r2SCAN predicts that the (010) face of Cu$_2$Au (No. 63) (remark: on (010), next to Au and Cu) has an energy of H2O's fragments side by side in r2SCAN of 0.55 eV.

r2SCAN+rVV10 gives Zr$_2$PdGe (No. 11) a bulk modulus of 143 GPa.

r2SCAN+U gives Ca$_8$HoCr$_7$F$_{40}$ (No. 2) a density of 3.29 g/cm³ and an energy above competing phases of 28 meV/atom.

HSE06+D3 gives InGa$_3$As$_4$ (No. 215) an energy of formation of -0.37 eV/atom.

G0W0@r2SCAN predicts that Ag(C$_5$H$_5$N)(SCN) (No. 19) (atoms: as cut) has a calculated band gap by G0W0 of 4.71 eV.

r2SCAN predicts that Fe3Al2Ge4 (Cmcm) has a volume of 13.9 Å³/atom.

PBEsol predicts that Zr$_2$AlC MAX phase (No. 194) has a net moment of 0.00 μB/atom.

r2SCAN gives MnPd$_3$ (No. 123) a volume of 14.8 Å³/atom. Experimentally, MnPd3 (I4/mmm) has a volume of 14.83 Å³/atom (diffraction).

r2SCAN+rVV10 gives the (001) surface of VOBr (Pmmn) an ionization energy of 5.78 eV.

r2SCAN gives ScGaO$_3$ (No. 148) an energy of formation of -2.92 eV/atom.

r2SCAN predicts that the (110) face of Zr$_5$Ge$_4$ (No. 92) has a surface energy of 1.65 J/m2.

r2SCAN predicts that Ti4NiSb2 (I4/mcm) has a net moment of 0.00 μB/atom.

r2SCAN gives HfPt6Pb (P4/mmm) a net moment of 0.00 μB/atom.

r2SCAN+rVV10 gives GdSI (No. 59) a net moment of 0.00 μB/atom.

r2SCAN predicts that Ta$_3$Te$_4$ (No. 176) has a net moment of 0.00 μB/atom.

r2SCAN+rVV10 predicts that the (01$\bar{1}$8) face of Mg$_2$TeSe (No. 160) has a surface energy of 0.51 J/m2.

r2SCAN predicts that the (101) face of ZrAu (No. 123) has a work function of 4.11 eV.

r2SCAN gives La3MgO (Pm-3m) a shear modulus of 34 GPa and a Young's modulus of 86 GPa.

r2SCAN+rVV10 predicts that AgMnVO$_4$ (No. 62) has a shear modulus of 36 GPa and a Young's modulus of 97 GPa.

r2SCAN predicts that LaIr$_3$Ge$_2$ (No. 191) has a bulk modulus of 194 GPa.

r2SCAN predicts that the (001) face of MgAl$_2$O$_4$ (No. 91) has a surface energy of 1.78 J/m2. Experimentally, MgAl2O4 (spinel, Fd-3m) has a mean surface energy of 1.8 J/m² (surface enthalpy, average over faces, derived indirectly, oxide melt solution calorimetry).

r2SCAN+rVV10 predicts that the (101) face of HfTi$_4$N$_4$ (No. 12) has a surface energy of 1.94 J/m2.

r2SCAN+rVV10 predicts that the (010) face of K$_2$Zn$_3$Te$_4$ (No. 72) has a surface energy of 0.36 J/m2.

r2SCAN+rVV10 gives Cu3InO6 (Cmmm) a net moment of 0.00 μB/atom.